Computed values

ilmenite TiCdO3 (R-3, #148) by DFT (LDA) (remark: doubtful: it includes the strain energy of another functional's geometry) -> formation energy per atom -2.6 eV per atom [measured: formation enthalpy -1231 kJ/mol, or -2.551 eV/atom (298 K, Barin's thermochemical tables)]
NbSi2 (Cmcm) by DFT (PBEsol) -> Debye temperature from elastic constants 537.4 K [measured: NbSi2 (P6222): Debye temperature 579 K (calorimetric, low-temperature specific heat)]
monoclinic Na2Se5 (C2/m, #12), strained +1.5% in shear between [001] and [010] by DFT (LDA) -> computed band gap Eg 0.3 eV
RbKS5 (Cm) by DFT (PBEsol) -> computed smallest direct gap 1.278 eV